Calculated properties

We ran LDA+U on paraelectric hexagonal yttrium manganate [#194] and found that its maximum local spin moment is 3.874 μB. In experiments on YMnO3 (hexagonal ferroelectric, P63cm), the ordered moment is 3 μB (for Mn, neutron diffraction).